Calculated properties

Crystal & Symmetry & System & Method & Remark & Result & expt. \\
\hline
CrUO4 & Pbcn & - & the RPA on the spins' coupling (on r2SCAN+U's orbitals) & too small to rank the orders & RPA energy difference ΔE = E(AFM) − E(FM) 2 meV per magnetic atom & - \\
monoclinic SrMn$_4$O$_8$ & No. 12 & - & the RPA on the spins' coupling (on r2SCAN+U's orbitals) & - & RPA energy difference ΔE = E(AFM) − E(FM) 0.0 meV per magnetic atom & - \\
MoC & F-43m & type: rock salt & the relaxation of a second structure type (r2SCAN) & - & volume difference of the rock-salt polymorph relative to the original structure -19.1 %; change in DFT band gap on transformation to the rock-salt structure 0.00 eV & - \\
rhombohedral MoBe$_3$(10$\bar{1}$4) surface & No. 166 & - & r2SCAN & - & surface energy per unit area 3.11 J m-2 & - \\
K2Mo3O10 & C2/c & - & r2SCAN+U & - & V/N 16.3 A^3/atom & volume 16.02 Å³/atom (diffraction) \\
Cu2SnSe2S & Cmc21 & - & r2SCAN & - & ΔE$_f$ -0.35 eV per atom & - \\
trigonal BaCa$_2$O$_3$ & No. 164 & - & r2SCAN & - & bulk modulus B$_0$ 98 GPa & - \\
tetragonal Mn$_4$Fe$_2$Ga$_3$(110) surface & No. 139 & - & r2SCAN & - & workfunction 4.61 eV & - \\